Within r2SCAN, AlCl3 (space group I4132) (temperature: 300) is found to have a share of the heat-carrying phonons' scattering that is by four-phonon collisions at 300 K by the Boltzmann equation in r2SCAN of 5.9 %. Within r²SCAN, harmonic, theta-TaN (space group P-6m2) is found to have a top of the phonon spectrum by r2SCAN of 641 cm⁻¹, a lowest phonon among the waves that double the cell (negative if imaginary) by r2SCAN of 151 cm⁻¹ and a ratio of the lowest phonon gap's upper edge to its lower by r2SCAN (1 if there is no gap) of 1.69. The (103) surface of Ba6SrBi3F8 (space group P4/mmm) was studied in r²SCAN+rVV10, where its surface energy equals 0.6 J/m2. The (110) surface of Ni2Cu2H3 (space group Cmmm) (nonmagnetic calculation) was studied in r2SCAN, where its surface energy equals 0.9 J/m2. CaCu2O3 (space group Pmmn) was studied in derived from displacements and Berry phases for the dielectric response (r²SCAN+U+rVV10), where its lowest polar vibration equals 94 cm⁻¹. Within r2SCAN, KSbS2 (space group C2/c) is found to have a density of 3.13 g/cm³ and a cohesive energy of 3.20 eV/atom. Experiment gives it a density of 3.26 g/cm³ (monoclinic, X-ray density). Cd2Sn2Sb3P (space group C2) was studied in Boltzmann equation in r²SCAN+rVV10, where its mean width of the phonons, as a share of their frequency, in r2SCAN with dispersion forces at 300 K equals 1.6 %. Ca3Y2Te3Se2 (space group R3m) was studied in r2SCAN, where its formation energy equals -1.9 eV/atom. Within r²SCAN+rVV10, GaGeSe (space group P63mc) is found to have a formation energy of -0.4 eV/atom. Within r²SCAN+rVV10, Be2In2Al2SeS7 (space group P1) is found to have a density of 3.44 g/cm³, an energy above competing phases of 32 meV/atom and a cohesive energy of 4.24 eV/atom. Within HSE06, Cs2Pd3HfTe6 (space group R-3m) is found to have a volume of 35 Å³/atom. Within r²SCAN+U, 3R-AgFeO2 is found to have a volume of 12 Å³/atom. When it is measured, the volume is 12.39 Å³/atom (diffraction). Within r²SCAN, from the Fermi surface, PdGe (space group Cmcm) is found to have a mean plasma frequency of 5.84 eV. The (10-1) surface of Tl3In3Se2S4 (space group C2/m) was studied in r2SCAN, where its surface energy equals 0.2 J/m2. Within r2SCAN, CsBiSb (space group C2/m) is found to have an electronic permittivity by r2SCAN of 9.16. Li3CdZn2In3As3P3 (space group Pmm2) was studied in r2SCAN, where its shear modulus equals 38 GPa and its Young's modulus equals 94 GPa.